Calculations on tetragonal TaTiW<sub>2</sub> [P4/mmm] with DFT-r2SCAN yield a DOS within ~0.4 eV of E<sub>F</sub> of 1.149 states/eV per atom and an energy relative to the ordered Fm-3m structure of 14.14 meV/atom.

Calculations on monoclinic C<sub>10</sub>H<sub>4</sub>P<sub>2</sub>S<sub>2</sub> [P2<sub>1</sub>/c] with HSE06+D3(BJ) (remark: doubtful: the k-mesh, or the interpolation on it, may be too coarse) yield a DOS within ~0.4 eV of E<sub>F</sub> of 0.093 states/eV per atom.

Calculations on In5GaN3As3 [P3m1] (at 10 GPa) with DFT-r2SCAN yield a DOS within ~0.4 eV of E<sub>F</sub> of 0.253 states/eV per atom.

Calculations on TaCuTe5 [Cmcm] with DFT (LDA) (remark: doubtful) yield a DOS within ~0.4 eV of E<sub>F</sub> of 0.402 states/eV per atom.

Calculations on orthorhombic Fe<sub>4</sub>Co<sub>3</sub>PtB<sub>4</sub> [Amm2] with vdW-DF-cx yield a DOS within ~0.4 eV of E<sub>F</sub> of 0.865 states/eV per atom, a spin polarization near the Fermi level of -34.14 % and a highest spin moment of any atom of 2.102 μB.

Calculations on Ta4MoRuC2N4 [Cm, monoclinic] with DFT-HSE06 yield a DOS within ~0.4 eV of E<sub>F</sub> of 0.262 states/eV per atom.

With DFT (LDA), we obtain for trigonal TiMoSiC<sub>3</sub> [P3m1] a DOS within ~0.4 eV of E<sub>F</sub> of 0.235 states/eV per atom.

With rVV10, we obtain for hexagonal TaCu<sub>3</sub>Al<sub>2</sub> [P6<sub>3</sub>/mmc] a DOS within ~0.4 eV of E<sub>F</sub> of 0.356 states/eV per atom.

With DFT-r2SCAN, we obtain for Ta2MoCo8Ni [P3m1] a DOS within ~0.4 eV of E<sub>F</sub> of 1.080 states/eV per atom, a spin polarization near the Fermi level of -23.76 % and a highest spin moment of any atom of 1.800 μB.

With DFT-HSE06, we obtain for orthorhombic Mg<sub>4</sub>Pd<sub>3</sub>Cu [Cmcm] a DOS within ~0.4 eV of E<sub>F</sub> of 0.291 states/eV per atom.

With DFT-r2SCAN, we obtain for tetragonal Hf<sub>8</sub>FeCoZn<sub>2</sub> [I4/mmm] a DOS within ~0.4 eV of E<sub>F</sub> of 0.680 states/eV per atom, a spin polarization near the Fermi level of -11.74 %, a Hill shear modulus of 63.55 GPa, a Young's modulus E in the Hill approximation of 162.8 GPa, an elastic modulus C<sub>11</sub> of 194.1 GPa and an elastic modulus C<sub>12</sub> of 90.38 GPa.

Measurements on CrSb2 (marcasite/loellingite type, Pnnm) find an ordered moment of 1.94 μB (for Cr, 4 K, neutron diffraction). With DFT (LDA), we obtain for orthorhombic chromium diantimonide (CrSb<sub>2</sub>) [Pnn2] a DOS within ~0.4 eV of E<sub>F</sub> of 0.421 states/eV per atom and a highest spin moment of any atom of 2.911 μB.

Calculations on triclinic Pt<sub>2</sub>NiPdS<sub>8</sub> [P-1] with DFT (LDA) yield a DOS within ~0.4 eV of E<sub>F</sub> of 0.303 states/eV per atom.

Calculations on monoclinic V<sub>9</sub>Nb<sub>2</sub> [C2/m] (at 6 GPa) with vdW-DF3-opt2 yield a DOS within ~0.4 eV of E<sub>F</sub> of 1.556 states/eV per atom.

With DFT (LDA), we obtain for trigonal WVSTe<sub>3</sub> [P3m1] (AFM, alternating (0001) planes) a DOS within ~0.4 eV of E<sub>F</sub> of 0.466 states/eV per atom and a highest spin moment of any atom of 0.580 μB.

With r2SCAN+SOC, we obtain for rhombohedral Ba<sub>4</sub>Pd<sub>4</sub>Li<sub>3</sub>AuZn<sub>4</sub> [R3m] a DOS within ~0.4 eV of E<sub>F</sub> of 0.478 states/eV per atom.

Calculations on rhombohedral Zr<sub>2</sub>OsCo [R-3m] ((110)-plane biaxial strain: -1.5%) with HISS (remark: not the ground state) yield a DOS within ~0.4 eV of E<sub>F</sub> of 0.370 states/eV per atom and a highest spin moment of any atom of 1.846 μB.

With DFT-r2SCAN, we obtain for orthorhombic Cr<sub>6</sub>FePt<sub>5</sub> [Immm] (remark: doubtful) a DOS within ~0.4 eV of E<sub>F</sub> of 0.686 states/eV per atom, a spin polarization near the Fermi level of 23.83 % and a highest spin moment of any atom of 2.888 μB.

With rev-vdW-DF2, we obtain for NbWTe5 [P21/m] a DOS within ~0.4 eV of E<sub>F</sub> of 0.443 states/eV per atom.

With rev-vdW-DF2, we obtain for monoclinic Hf<sub>3</sub>Ge<sub>3</sub>S<sub>2</sub>Se<sub>10</sub> [Cm] a DOS within ~0.4 eV of E<sub>F</sub> of 0.267 states/eV per atom.

Calculations on trigonal Hf<sub>4</sub>Se<sub>7</sub>Te [P3m1] (lattice parameters set to Pt<sub>4</sub>Se<sub>7</sub>Te values) with DFT (LDA) (remark: doubtful: it relaxed to a cell whose proportions differ from the given one's by over 8%) yield a DOS within ~0.4 eV of E<sub>F</sub> of 0.274 states/eV per atom.

Calculations on MgCu5S5Se [P3m1] (+1.5% biaxial strain in the (0001) plane) with HSE03 yield a DOS within ~0.4 eV of E<sub>F</sub> of 0.579 states/eV per atom.

With r2SCAN+D3(BJ), we obtain for BiTe [F-43m] a DOS within ~0.4 eV of E<sub>F</sub> of 0.817 states/eV per atom.

Calculations on rhombohedral Cu<sub>7</sub>S<sub>5</sub>SeTe [R3m] (at 9 GPa) with DFT-r2SCAN yield a DOS within ~0.4 eV of E<sub>F</sub> of 0.645 states/eV per atom.

In experiments on unstrained Mn3Sn2 (Pnma), the ordered moment is 2.3 μB (powder, for Mn, neutron diffraction at low temperature). With mTASK, we obtain for Mn3Sn2 [Pnma] (-2.25% biaxial strain in the (001) plane, other dimensions held) a DOS within ~0.4 eV of E<sub>F</sub> of 0.428 states/eV per atom, a spin polarization near the Fermi level of -43.99 % and a highest spin moment of any atom of 3.625 μB.

With DFT-r2SCAN, we obtain for Co5Pd2 [Immm] (spins alternating (110) planes) a DOS within ~0.4 eV of E<sub>F</sub> of 0.970 states/eV per atom and a highest spin moment of any atom of 1.910 μB.

With PBEsol+SOC, we obtain for trigonal MnCo<sub>3</sub>Al<sub>2</sub> [P-3m1] (+3% strain applied along the [0001] axis) a DOS within ~0.4 eV of E<sub>F</sub> of 0.638 states/eV per atom, a highest spin moment of any atom of 2.713 μB and a highest atom-resolved orbital moment m<sub>L</sub> in absolute value of 0.016 μB.

With DFT (LDA), we obtain for C10H6Br2AgI4N2 [P-1] (at 1 GPa) (remark: doubtful: the average over energy may be far from the value at the Fermi level itself, and can even change the other way) a DOS within ~0.4 eV of E<sub>F</sub> of 0.117 states/eV per atom.

With optPBE-vdW, we obtain for orthorhombic CrMnSb<sub>2</sub>O<sub>8</sub> [Cmmm] ([010], [100] shear strain component = +1.5%) a DOS within ~0.4 eV of E<sub>F</sub> of 0.192 states/eV per atom, a spin polarization near the Fermi level of 55.79 % and a highest spin moment of any atom of 3.510 μB.

Calculations on hexagonal Sc<sub>5</sub>Ge<sub>3</sub> [P6<sub>3</sub>/mcm] ((0001)-plane biaxial strain: -1.5%) with MS0 (remark: doubtful: the average over energy may be far from the value at the Fermi level itself, and can even change the other way) yield a DOS within ~0.4 eV of E<sub>F</sub> of 0.531 states/eV per atom.

With DFT (LDA), we obtain for Zr2Pt2Se5Te3 [P3m1] (+2.4% biaxial strain in the (0001) plane) a DOS within ~0.4 eV of E<sub>F</sub> of 0.374 states/eV per atom.

With DFT-r2SCAN, we obtain for orthorhombic Fe<sub>3</sub>CoPtNi<sub>7</sub> [Pmmm] a DOS within ~0.4 eV of E<sub>F</sub> of 0.545 states/eV per atom, a spin polarization near the Fermi level of -48.10 %, a Hill shear modulus of 105.8 GPa, a Young's modulus E in the Hill approximation of 272.2 GPa, a highest spin moment of any atom of 3.225 μB and a Poisson's ratio (Voigt–Reuss–Hill average) of 0.286.